Calculated properties

Compound & Symmetry & Case & expt. & Method & Remark & Result \\
\hline
rhombohedral ordered AlP$_{0.75}$As$_{0.25}$ & R3m, no. 160 & - & - & RPBE & - & mean electron mass 0.33 m_e \\
CuAu-type In$_{0.5}$Ga$_{0.5}$As & - & - & - & SCAN & doubtful: it includes the strain energy of another functional's geometry & energy relative to the Cm structure 6.29 meV/atom \\
tetragonal CsLiSnN$_2$ & P-4m2, no. 115 & under biaxial strain of +1% in the (001) plane & - & GW (G0W0@PBE) & - & computed smallest direct gap 1.308 eV \\
monoclinic ordered In$_{1.5}$Al$_{0.5}$BN$_3$ & Cm, no. 8 & - & - & rev-vdW-DF2 & - & energy of formation -0.2 eV/atom \\
PbSiS4 & I-4 & at 3 GPa & - & PBEsol & - & computed band gap 0.5 eV \\
tetragonal Bi$_2$O$_2$Se & I4/mmm, no. 139 & - & a = 3.89 Å (body-centred tetragonal layered, X-ray diffraction) & PBEsol & - & lattice constant a 3.877 Å; lattice constant c 12.15 Å; density 9.616 g/cm³; mean distance to the nearest neighbour 2.506 Å; shortest distance from Se to its first shell of neighbours 3.263 Å; longest distance from Se to its first shell of neighbours 3.877 Å \\
trigonal Mg$_5$ZnO$_6$ & P31m, no. 157 & +1.5% shear deformation between [11-20] and [0001] & - & MACE-MPA-0+D3(BJ) (machine-learned potential) & - & energy relative to the unstrained cell 0.413 meV/atom; shear stress 0.748 GPa \\
monoclinic CsNiSn$_3$O$_8$ & Cm, no. 8 & - & - & PBE+U & - & largest spin moment on one atom 1.500 μB \\
monoclinic ordered TiSi$_{0.875}$Ge$_{0.125}$ & P2/m, no. 10 & [100] axis strained uniaxially by +1.2% & - & PBE & - & volume 15 Å³/atom \\
ζ-Nb$_4$C$_3$ & - & [11-20] axis strained uniaxially by -1.5% & - & MEAM (force field) & doubtful: the cells may differ in a second way, such as a distortion that only some of them made, so their differences needn't come from the stated change & volume 13 Å³/atom \\
orthorhombic PtPdAuIn & Pmm2, no. 25 & +1% biaxial (001) strain at constant perpendicular cell length & - & PBE & - & computed band gap 0.0 eV \\
trigonal Pb$_2$MgS$_2$Se & P-3m1, no. 164 & - & - & HSE06@PBE & - & computed smallest direct gap 1.226 eV \\
monoclinic TiMo$_2$SnS$_8$ & C2/m, no. 12 & - & - & GFN1-xTB (tight binding) & - & computed band gap 0.0 eV \\
tetragonal Co$_4$Al$_3$Fe & P4/mmm, no. 123 & - & - & r2SCAN & - & computed band gap 0.0 eV \\
monoclinic InHgAsS$_3$ & Cc, no. 9 & - & - & PBE & - & density 5.069 g/cm³; mean distance to the nearest neighbour 2.430 Å; lattice constant a 7.053 Å; mean distance from the In site to its 4 nearest neighbours 3.090 Å \\
In2Ga3AlAs6 & P3m1 & -0.5% biaxial strain in the (0001) plane & - & LDA & - & volume 24 Å³/atom \\